Calculations on a 2D sheet of Bi2Te2Se [R-3m] (1 layer thick) with HSE06@PBE yield a calculated smallest direct gap of 1.711 eV. As measured, bulk Bi2Te2Se (R-3m) has a band gap of 0.3 eV.
Calculations on a sheet of InGaSe2 [Cm] (4 layers) with r2SCAN+rVV10 yield a calculated smallest direct gap of 1.895 eV.
With HSE06, we obtain for the (001) face of indium(I) iodide [Cmcm] (film thickness 7.0 Å) a calculated smallest direct gap of 2.337 eV.
With GLLB-SC, we obtain for a 2D sheet of MoW2S3Se3 [Cm] (1 layer thick) a calculated smallest direct gap of 2.306 eV.
With LAK, we obtain for the (11-20) surface of PbHgS2 [R3m] (6.1 Å film) a calculated smallest direct gap of 1.943 eV.
Calculations on the (11-20) face of ordered HgS0.5Te0.5 [R3m] (film thickness 4.4 Å) with PBEsol yield a calculated smallest direct gap of 1.248 eV.
Calculations on Ge2Si5C [I-4] with PBE yield a calculated smallest direct gap of 0.265 eV.
With LDA, we obtain for 1T-hafnium diselenide [P-3m1] (remark: doubtful: the gap is so narrow that the bands may be crossed or inverted) a calculated smallest direct gap of 1.192 eV. Experimentally, it has a smallest direct gap of 2.02 eV (1T, reflectivity).
Calculations on the (11-20) face of AlB2P3 [P3m1] (film thickness 8.5 Å) with HSEsol yield a calculated smallest direct gap of 1.483 eV.
With PBE, we obtain for ruthenium diselenide [Pnnm] a calculated smallest direct gap of 1.103 eV.
With PBE+D3(BJ), we obtain for a 2D sheet of β-gallium selenide [P63/mmc] (2-layer-thick film) a calculated smallest direct gap of 1.564 eV. As measured, bulk GaSe (P63/mmc) has a smallest direct gap of 1.97 eV (powder, diffuse reflectance).
With HSE06, we obtain for the (001) face of germanium-III (film thickness: 10.7 Å, termination: H) a calculated smallest direct gap of 1.737 eV.
Calculations on the (100) face of barium zinc oxysulfide [Cmcm] (film thickness 7.8 Å) with revTPSS yield a calculated smallest direct gap of 2.217 eV.
Calculations on ordered PbS0.5Se0.5 [P4mm] with r2SCAN yield a calculated smallest direct gap of 0.578 eV. As measured, PbS0.5Se0.5 (alloy, Fm-3m) has a band gap of 0.33 eV (300 K).
Calculations on the (110) surface of LiI [Fm-3m] (12.8 Å film) with PBEsol+D3 yield a calculated smallest direct gap of 3.773 eV. In experiments on bulk LiI (Fm-3m), the band gap is 6.0 eV.
Calculations on the (11-20) face of Ga3P2As [P3m1] (film thickness 3.9 Å) with LDA yield a calculated smallest direct gap of 1.877 eV.
With rev-vdW-DF2, we obtain for a 2D sheet of BiSbTe3 [R3m] (3-layer-thick film) a calculated smallest direct gap of 0.331 eV.
With PBEsol, we obtain for the (110) surface of Cs2PtH3F3 [Fmm2] (9.3 Å film) a calculated smallest direct gap of 2.520 eV.
Calculations on the (10-10) face of hexagonal cadmium selenide (film thickness 14.9 Å) with rSCAN yield a calculated smallest direct gap of 1.450 eV. In experiments on bulk CdSe (hexagonal, P63mc), the band gap is 1.7 eV.
Calculations on the (11-20) face of layered lithium niobite (film thickness 7.2 Å) with r2SCAN+D3(BJ)-ATM yield a calculated smallest direct gap of 0.546 eV.
Calculations on the (100) face of ordered GaP0.8Sb0.2 [Imm2] (film thickness 8.0 Å) with PBEsol yield a calculated smallest direct gap of 1.122 eV.
With PBEsol, we obtain for the (11-20) surface of α-LiAlO2 [R-3m] (7.0 Å film) a calculated smallest direct gap of 3.278 eV.
With PBE+D3(BJ), we obtain for ordered In0.5Ga0.5S0.5Se0.5 [P3m1] a calculated smallest direct gap of 0.690 eV.
With PBEsol+D3(BJ), we obtain for a 2D sheet of rhombohedral bismuth selenide (3-layer-thick film) a calculated smallest direct gap of 0.325 eV. Experimentally, Bi2Se3 (tetradymite-type layered, R-3m) has an optical gap of 0.63 eV (few layers, film, 3 layers, optical absorption).